{"formula": "gamma-tin nitride", "xc": "DFT-r2SCAN", "bulk modulus [GPa]": 187, "measured": "bulk modulus 158 GPa (powder, high-pressure X-ray diffraction in argon)"}
{"formula": "orthorhombic CoNiB2", "sg": "Amm2", "xc": "DFT-r2SCAN", "energy of formation [eV/atom]": -0.25}
{"formula": "cubic RaAu", "sg": "Pm-3m", "xc": "DFT-r2SCAN", "energy of formation [eV/atom]": -0.66}
{"formula": "cubic LiDy2Rh", "sg": "Fm-3m", "case": "(111) facet", "xc": "DFT-PBEsol", "work function [eV]": 2.75}
{"formula": "orthorhombic CaCuO2", "sg": "Cmmm", "xc": "r2SCAN+U", "shear modulus [GPa]": 40, "Young's modulus [GPa]": 109}
{"formula": "CaC7", "sg": "Cmmm", "xc": "DFT-PBEsol", "volume [Å³/atom]": 10.5}
{"formula": "triclinic BaCa(O2)2", "sg": "P-1", "xc": "r2SCAN, of the electrons alone, at long wavelengths", "birefringence": 0.128, "refractive index": 1.824}
{"formula": "tetragonal Be2GeSiN4", "sg": "I-42m", "xc": "DFT-r2SCAN", "density [g/cm³]": 4.16, "energy above competing phases [meV/atom]": 5, "cohesive energy [eV/atom]": 5.49}
{"formula": "hexagonal hafnium nitride", "sg": "P6_3/mmc", "xc": "DFT-r2SCAN", "density [g/cm³]": 13.75, "energy above competing phases [meV/atom]": -61, "cohesive energy [eV/atom]": 7.49, "states at Fermi level [per eV per atom]": 0.10, "measured": "HfN (Fm-3m): cohesive energy 371 kcal/mol; HfN (NaCl type, Fm-3m): density 13.8 g/cm³ (X-ray density)"}
{"formula": "tetragonal Pr2RuZn4", "sg": "P4/nmm", "xc": "DFT-r2SCAN", "density [g/cm³]": 7.83, "energy above competing phases [meV/atom]": -20, "states at Fermi level [per eV per atom]": 0.24}
{"formula": "monoclinic Rb2KCd7TlIn3Sb13", "sg": "Cm", "case": "temperature: 300", "xc": "r2SCAN+rVV10", "lattice thermal conductivity along c at 300 K by the Boltzmann equation in r2SCAN [W/(m K)]": 0.31}
{"formula": "SrPb4SeS4", "sg": "I4/m", "xc": "r2SCAN+rVV10", "calculated band gap [eV]": 1.38}
{"formula": "orthorhombic TiSnS3", "sg": "Pnma", "xc": "rev-vdW-DF2", "calculated least direct gap [eV]": 0.25}
{"formula": "tetragonal Sr3Hg2H4", "sg": "I4/mmm", "case": "(107) facet", "xc": "DFT-r2SCAN", "work function [eV]": 2.84}
{"formula": "orthorhombic CuMg5O6", "sg": "Pmma", "xc": "r2SCAN+U", "energy of formation [eV/atom]": -2.66}
{"formula": "triclinic Y2Sc2Te3Se2S2", "sg": "P-1", "case": "temperature: 600, bands: hse06, carriers: holes, doping: 19", "xc": "AMSET without the carriers' screening of phonons (r2SCAN's bands fitted to HSE06's, with spin-orbit coupling)", "rate at which polar phonons scatter holes in the pure crystal at 600 K [per ps]": 77.1, "Seebeck coefficient with 10¹⁹ holes per cm³ at 600 K by AMSET [μV/K]": 339}
{"formula": "rhombohedral TlBiPo2", "sg": "R-3m", "xc": "r2SCAN+rVV10", "volume [Å³/atom]": 36.6}
{"formula": "paracostibite cobalt antimony sulfide", "xc": "DFT-r2SCAN", "net moment [μB/atom]": 0.00}
{"formula": "rhombohedral Li2Ti3N4", "sg": "R-3m", "case": "(0001) facet", "xc": "DFT-r2SCAN", "surface energy [J/m2]": 0.27}
{"formula": "orthorhombic strontium zinc oxide", "sg": "Pnma", "xc": "DFT-r2SCAN", "volume [Å³/atom]": 13.8, "measured": "volume 13.90 Å³/atom (diffraction)"}
{"formula": "Ca2W3O8", "sg": "Cm", "xc": "AMSET without the carriers' screening of phonons (r2SCAN's bands fitted to HSE06's, with spin-orbit coupling)", "share of polar phonons in the pure crystal's scattering of electrons at 900 K [%]": 95, "ratio of the best axis's peak power factor with electrons at 900 K by AMSET to the worst axis's at that doping": 35.7, "peak power factor with electrons at 900 K by AMSET along the best axis [μW/(cm K²)]": 6.6, "conductivity with 10¹⁹ electrons per cm³ at 900 K by AMSET [S/cm]": 1, "mobility with 10¹⁹ electrons per cm³ at 900 K by AMSET [cm²/(V s)]": 0.0}
{"formula": "hexagonal CaWN2", "sg": "P6_3/mmc", "case": "temperature: 300", "xc": "Boltzmann equation in r2SCAN", "mean lattice thermal conductivity at 300 K by the Boltzmann equation in r2SCAN [W/(m K)]": 65.71, "lattice thermal conductivity in its worst direction at 300 K by the Boltzmann equation in r2SCAN [W/(m K)]": 24.54, "ratio of the best direction's lattice thermal conductivity to the worst's at 300 K by the Boltzmann equation in r2SCAN": 3.52, "mean width of the phonons, as a share of their frequency, at 300 K by the Boltzmann equation in r2SCAN [%]": 0.30, "share of the lattice thermal conductivity that is tunnelling between modes at 300 K by the Boltzmann equation in r2SCAN [%]": 0.08}
{"formula": "orthorhombic CaCuPt2O6", "sg": "Cmmm", "case": "temperature: 300", "xc": "DFT-HSE06", "share of the heat-carrying phonons' scattering that is by four-phonon collisions at 300 K by the Boltzmann equation in HSE06 [%]": 4.7, "free path beyond which half of the heat is carried at 300 K by the Boltzmann equation in HSE06 [nm]": 144.4}
{"formula": "tetragonal W6Mo4Tc3Al", "sg": "P4/mmm", "xc": "DFT-PBEsol", "bulk modulus [GPa]": 290}